Computed values

TlFeCl4 (thallium iron chloride) (P21/m, #11) / r²SCAN+U+rVV10 / volume: 27.7 Å³/atom
UReB4 (uranium rhenium boride) (Cmmm, #65) / r2SCAN meta-GGA / volume: 10.3 Å³/atom
WSeBr4 (I4, #79) / r²SCAN+rVV10 / volume: 31.3 Å³/atom
CdFe2O4 (cadmium iron oxide) (R3m, #160) / r²SCAN+U / volume: 11.8 Å³/atom
U-Pt-Au-Ga compound U3Pt2AuGa3 (P-62m, #189) / r2SCAN meta-GGA / volume: 20.3 Å³/atom
Na2C2 (sodium carbide) (P21/c, #14) / r2SCAN meta-GGA / volume: 18.0 Å³/atom [lab value: Na2C2 (I41/acd): volume 18.01 Å³/atom (diffraction)]
Tl4Cu2Fe4O9 (thallium copper iron oxide) (P-1, #2) / r2SCAN meta-GGA / volume: 16.5 Å³/atom
ScH2 (scandium hydride) (Pnma, #62) / GGA-PBE / volume: 8.8 Å³/atom [lab value: ScH2 (Fm-3m): volume 9.12 Å³/atom (diffraction)]